Calculated properties

Within DFT-HSE06, Cu4Ge2TeSSe4 in Cm is found to have an a of 6.879 angstrom, a lattice constant b of 11.83 angstrom, a c lattice constant of 13.06 angstrom, a density of 5.467 g/cc, a ⟨d_NN⟩ of 2.371 angstrom and a cell angle beta (conventional cell) of 90.14 °.
Ba2FePbO6 in Fm-3m (at 9 GPa) was studied in HSE12s (remark: not the ground state), where its calculated band gap equals 0.0 eV.
When In3Se4 (phase not stated) is measured, the optical gap is 0.55 eV (approximate, self-doped n-type). In3Se4 in R-3m (under 3 GPa pressure) was studied in HSE06+D3(BJ), where its calculated band gap equals 0.0 eV.
L12 PuPd3 in Pm-3m was studied in LDA (VWN) (remark: not the ground state), where its magnetic moment per atom equals 0.0 μB/atom.
Within DFT-PBEsol, AlAuS2 in I-42d is found to have a density of 5.806 g/cc, a ⟨d_NN⟩ of 2.325 angstrom, an a of 5.569 angstrom, a c lattice constant of 10.63 angstrom and an average distance from the Au site to its 4 nearest neighbors of 2.489 angstrom.
Within SCAN, Ge6Si3C in I-4m2 is found to have a calculated band gap of 0.0 eV.
Experimentally, unstrained SrTiO3 (perovskite, I4/mcm) has a band gap of 3.26 eV (single crystal, 3 K, optical absorption). tetragonal SrTiO3 in I4/mcm (-0.75% biaxial strain in the (110) plane) was studied in r2SCAN+rVV10, where its calculated band gap equals 2.3 eV.
Within PET-OMat-S (machine-learned potential), Mn2Mg2S3Te in R3m is found to have an elastic stiffness constant C44 of 13.72 GPa, a polycrystalline Poisson's ratio ν (Hill average) of 0.347, a longitudinal acoustic velocity (polycrystalline average) of 4.791 km s⁻¹, a polycrystalline transverse sound velocity of 2.316 km s⁻¹ and a Θ_D (elastic) of 264.6 K.
Within SevenNet-l3i5 (machine-learned potential), SnCaC2O6 in R-3 (under biaxial strain of -1.5% in the (0001) plane) is found to have a strain energy per atom of 1.845 meV per atom and a mean in-plane stress (negative in compression) of -1.440 GPa.
SnFe2Zr in Fm-3m was studied in WC, where its lowest zone-center optical phonon frequency (negative if imaginary) equals 204.6 cm⁻¹.
Within DFT-PBEsol, NaLiB2C2 in P-6m2 (+2% uniaxial strain along [0001]) is found to have an atomic volume of 9 Å3/atom.
Al3Ga4P3As4 in Imm2 was studied in DFT-HSE06, where its calculated minimum vertical band gap equals 2.016 eV.
Zn4IrFe in C2/m was studied in DFT-PBEsol, where its average distance from the Fe site to its 14 nearest neighbors equals 2.716 angstrom.
AlCuCo in I4mm was studied in DFT (LDA) (remark: doubtful: it includes the strain energy of another functional's geometry), where its formation energy from the elements equals -0.2 eV/atom.
Within DFT-r2SCAN, ZnIr7 in Fm-3m is found to have a density of 20.75 g/cc, a ⟨d_NN⟩ of 2.712 angstrom, an a of 7.672 angstrom and an average distance from the Zn site to its 12 nearest neighbors of 2.712 angstrom.
Within HISS, C3H5N9 in P-1 (under biaxial strain of +1% in the (001) plane) is found to have a calculated minimum vertical band gap of 5.370 eV and a direction-averaged hole mass m_h (harmonic mean) of 5.168 m_0.
Within TM, Fe2Ni3Ge in P-3m1 is found to have a calculated band gap of 0.0 eV.
Within DFT-HSE06, Sn3Ge3Se5Te in P4mm (under biaxial strain of -0.8% in the (001) plane) is found to have an out-of-plane strain normal to (001) of 0.158 %.
IrRbS2 in P-3m1 was studied in DFT (LDA), where its elastic stiffness constant C13 equals 45.17 GPa, its elastic stiffness constant C33 equals 127.3 GPa, its elastic stiffness constant C44 equals 35.54 GPa, its polycrystalline Poisson's ratio ν (Hill average) equals 0.278, its longitudinal acoustic velocity (polycrystalline average) equals 4.529 km s⁻¹ and its polycrystalline transverse sound velocity equals 2.510 km s⁻¹.
Al3Ga2BAs6 in Cm was studied in M08-SO, where its calculated minimum vertical band gap equals 3.311 eV.
Within DFT (LDA), GeSn3S5Te3 in P3m1 (fixed ZrSn3S5Te3 cell) is found to have a calculated band gap of 0.0 eV.
Within DFT-r2SCAN, Rh6Ru2Cr in C2/m (under biaxial strain of +1.2% in the (001) plane) is found to have a N(E) within ~0.2 eV of E_F of 1.087 states/eV per atom, a strain energy per atom of 6.795 meV per atom and a mean in-plane stress (negative in compression) of 6.528 GPa.
Within MACE-MPA-0+D3(BJ) (machine-learned potential), SrCa3SiGe in Cm is found to have a G_Hill of 22.53 GPa, a VRH-averaged elastic modulus E of 56.57 GPa, a maximum zone-centre vibrational frequency of the computational cell of 262.0 cm⁻¹, a relative energy vs. Pm ordering of 0.397 meV per atom, a polycrystalline Poisson's ratio ν (Hill average) of 0.256 and a longitudinal acoustic velocity (polycrystalline average) of 4.716 km s⁻¹.
NiSiP2 in P-4m2 (under biaxial strain of -0.5% in the (001) plane) was studied in MACE-MPA-0 (machine-learned potential), where its atomic volume equals 17 Å3/atom.
Experiment gives AgCd2GaSe4 (orthorhombic wurtzite superstructure) a density of 5.763 g/cm³ (calculated from lattice parameters). AgCd2GaSe4 in Cm was studied in DFT-r2SCAN, where its a equals 15.44 angstrom, its lattice constant b equals 4.196 angstrom, its c lattice constant equals 7.409 angstrom, its density equals 5.532 g/cc, its ⟨d_NN⟩ equals 2.512 angstrom and its cell angle beta (conventional cell) equals 116.1 °.
Within PET-OMat-S (machine-learned potential), IrCoRuNb in F-43m (remark: without LO-TO splitting) is found to have a highest-frequency Γ mode without LO–TO splitting of 135 cm⁻¹.
Within DFT-r2SCAN, ZrPo in P63/mmc is found to have a G_Hill of 49.90 GPa, a VRH-averaged elastic modulus E of 124.3 GPa, an elastic stiffness constant C11 of 126.8 GPa, an elastic stiffness constant C12 of 42.14 GPa, an elastic stiffness constant C13 of 62.69 GPa and an elastic stiffness constant C33 of 156.5 GPa.
SnNi14Mn in P4/mmm was studied in PBEsol+DMFT, where its calculated band gap equals 0.0 eV.
As measured, NiCuO2 (phase not stated) has a band gap of 2.4 eV (sol-gel film on p-Si). Within HISS, NiCuO2 in I4122 (under biaxial strain of +3% in the (100) plane) is found to have a calculated band gap of 0.0 eV.
Within DFT-PBEsol, Pt2SeS in P4/mmm is found to have an atomic volume of 17 Å3/atom.
Within DFT-r2SCAN, RuSc4 in I4/m is found to have an atomic volume of 22 Å3/atom.
TaSiP in P4/nmm was studied in DFT-HSE06, where its N(E) within ~0.2 eV of E_F equals 0.157 states/eV per atom.